Calculated properties

formula; symmetry; case; observed; method; result
monoclinic Mo2Ti; P21/m; -; -; DFT-PBEsol; minimum interatomic distance 2.653 Å
Ge2SSe; Pmc21; sheet, 1 layer; -; optB86b-vdW; electron affinity 3.5 eV
trigonal AlSc2N3 (10-10) surface; P-3m1; thickness t = 5.4 Å; -; PW91; calculated lowest direct band-gap energy E_dir 1.871 eV
sphalerite ZnSe (110) surface; -; thickness t = 12.0 Å; electron affinity = 4.12 eV ((110) face, photoemission ionisation energy minus band gap); HSE06@PBE; electron affinity 3.7 eV
wurtzite MgTe; -; neutral Li_i, periodic cell with 36 atoms; undoped MgTe (β, wurtzite, P63mc): band gap = 3.49 eV (direct); DFT-HSE06; "calculated width of the largest electronic gap close to EF 2.733 eV; calculated occupied-unoccupied gap 0.000 eV; highest spin moment of any atom 0.042 μ_B"
ZrTiSi2; Pmc21; (010) surface, 10.2 Å film; -; DFT (LDA); "average distance from each atom to its closest neighbor 2.488 Å; film thickness measured between the outermost atomic centers 9.183 Å; minimum interatomic distance 2.357 Å"
monoclinic AlIn5AsNSb4; Pm; -; -; DFT-r2SCAN; formation enthalpy -0.1 eV atom⁻¹
TaNbC2; P4/mmm; -; -; DFT-PBEsol; "a-axis length 3.146 Å; unit-cell edge length c 4.431 Å; density 11.28 g/cm3; average distance from each atom to its closest neighbor 2.216 Å; minimum interatomic distance 2.216 Å"